We ran r2SCAN on scheelite-type YVO4 (space group I41/a) and found that its V/N is 11.8 Å^3/atom. In experiments on YVO4 (I41/amd), the volume is 13.28 Å³/atom (diffraction).

When CaPaSb2 (space group R-3m) is calculated with r2SCAN, the calculated bandgap is 0.00 eV.

We ran HSE06 with spin-orbit coupling on trigonal Hf2 N2 S1 (space group P3̄m1) and found that its difference between the direct and fundamental band gaps (HSE06+SOC) is 1.24 eV and its SOC-induced band gap narrowing (HSE06) is 0.00 eV.

We ran r2SCAN on monoclinic Al7 As14 Ga8 Ge2 Si1 (space group Cm) and found that its V/N is 22.8 Å^3/atom.

We ran r2SCAN+rVV10 on Ti15S28 (space group P-3) and found that its interlayer sliding barrier is 3.16 meV/Å² and its sliding barrier ΔE_slide (larger value if there are two inequivalent gaps) is 3.16 meV/Å².

When the (102) surface of tetragonal Hf2 O6 Zr1 (space group P4₂/nmc) (against: GaN) is calculated with HSE06, as a correction to r2SCAN (remark: about 0.6 eV more on a face of like energy), the HSE06-calculated ionization energy (IE) is 7.61 eV and the depth of the HSE06 conduction band minimum below the vacuum level is 1.57 eV.

When orthorhombic K2 Se5 Th2 (space group Cmc2₁) is calculated with r2SCAN, the V/N is 33.9 Å^3/atom.

We ran r2SCAN on the (231) surface of tetragonal Pb1 Pd4 (space group I4/m) and found that its surface energy σ is 1.25 J/m².

We ran PET-MAD corrected by r2SCAN, by classical dynamics at 300 K on Zr8Pb5C6 (space group P2/m) (temperature: 1200) and found that its linear thermal expansion coefficient at 300 K from molecular dynamics with a DFT-corrected potential is 11.0 10⁻⁶/K.

When LiSiBO4 (space group I-4) is calculated with r2SCAN, the ΔHf is -2.77 eV per atom.

We ran HSE06+D3 on rhombohedral As2 Ba1 Li4 (space group R3̄m) and found that its calculated lowest direct bandgap is 1.83 eV, its calculated band gap with SOC is 1.06 eV, its ρ is 3.96 g/cm3 and its energy above the lowest-energy combination of other phases is -6 meV per atom.

We ran r2SCAN+rVV10 on trigonal In3 Sb1 Te2 (space group P3m1) and found that its V/N is 35.5 Å^3/atom.

We ran LDA on the (101̄0) surface of hexagonal N1 Zr1 (space group P6₃/mmc) and found that its surface energy σ is 2.37 J/m².

We ran r2SCAN on the (001) surface of orthorhombic Ca1 La1 O4 Y1 (space group Pnma) and found that its VBM depth below vacuum is 5.27 eV.

When orthorhombic Mn1 O3 Ra2 (space group Pnma) is calculated with r2SCAN+U, the total magnetic moment per atom is 0.00 μB per atom.

When Cu4TiTe2S2 (space group Fmm2) is calculated with HSE06, the calculated bandgap is 1.53 eV.

When the (100) surface of cubic C2 Lu1 W1 (space group Fd3̄m) is calculated with r2SCAN, the WF is 3.45 eV.

When CaY4N4 (space group P21/m) is calculated with r2SCAN, the ρ is 4.96 g/cm3, the energy above the lowest-energy combination of other phases is 82 meV per atom and the cohesive energy (E_coh) is 5.85 eV per atom.

When tetragonal Cu3 O4 V1 (space group I4̄2m) is calculated with HSE06, the calculated lowest direct bandgap is 1.98 eV, the ρ is 5.35 g/cm3 and the energy above the lowest-energy combination of other phases is 70 meV per atom. Measurements on it find an optical gap of 1.17 eV (roughly, at an unstated temperature, by diffuse reflectance, on a powder).

We ran HSE06 on a neutral O vacancy in Sc2Ge2O7 (space group Fd-3m) (O-rich) and found that its defect formation energy is 4.45 eV.

We ran r2SCAN on the (101̄4) surface of rhombohedral Ag3 Na1 O12 Ta4 (space group R3c) and found that its surface energy σ is 1.05 J/m².

We ran r2SCAN on rhombohedral Hg3 Na16 Te8 (space group R3̄m) and found that its calculated bandgap is 1.51 eV.

When Heusler Fe₂VSi is calculated with r2SCAN, the maximum local magnetic moment is 1.45 μ_B, the saturation magnetisation μ_0M_s is 0.00 T and the magnitude of the spin polarisation of the Fermi-level density of states is 0.00 %.

When tetragonal C1 Na1 Y1 (space group I4/mmm) is calculated with r2SCAN, the V/N is 23.0 Å^3/atom.